Calculated properties

According to MACE-MPA-0 (machine-learned potential), Li₂InGaO₄ in C2/m has a Voigt–Reuss–Hill shear modulus of 55.37 GPa, an isotropic Young's modulus in the Voigt–Reuss–Hill (VRH) scheme of 139.6 GPa, a ν_VRH of 0.261, an isotropic aggregate VP of 5.693 km s⁻¹, a shear sound speed (polycrystalline) of 3.238 km s⁻¹ and a Debye temperature derived from elastic moduli of 492.3 K.
According to LDA+SOC, HfMoS₄ in P6̄m2 ((0001)-plane biaxial strain: -1.5%, cell clamped out of plane) (remark: doubtful) has a density of states N(E) averaged over approximately EF ± 0.2 eV of 0.129 states/eV per atom.
In the lab, CdS (F-43m) shows a highest zone-centre phonon of 246 cm⁻¹ (film, 4.1 nm, 100 K, in situ resonant Raman). At the Stillinger-Weber (force field) level, wurtzite CdS in P63mc (+3% biaxial strain in the (0001) plane) (remark: without LO-TO splitting) shows a top zone-centre optical mode of 368 cm-1.
In the lab, unstrained Te (P3221) shows a highest zone-centre phonon of 142 cm⁻¹ (Raman). At the PBE+D3(BJ) level, trigonal Te in P3221 (-2.25% biaxial strain in the (0001) plane, other dimensions held) (remark: without LO-TO splitting) shows a top zone-centre optical mode of 129 cm-1.
At the revTPSS level, white tin (Sn) (+1% equibiaxial strain in (001)) shows a density of states N(E) averaged over approximately EF ± 0.2 eV of 0.468 states/eV per atom and an average Fermi velocity of 13.02 10⁵ m/s.
According to PBEsol, LiCuIn2Se4 in I-4 (-1.5% biaxial strain in the (001) plane) has a lattice strain Δd/d0 of the (001) planes of 1.870 %.
According to PBEsol+D3(BJ), zinc-blende SiGe in F-43m (at 4 GPa) has an average volume per atom of 19.9 Å³ per atom.
At the PBE level, K₃CuCr₂O₈ in P3̄m1 shows a lowest Γ-point phonon frequency excluding acoustic modes (imaginary reported as negative) of 45.76 cm-1.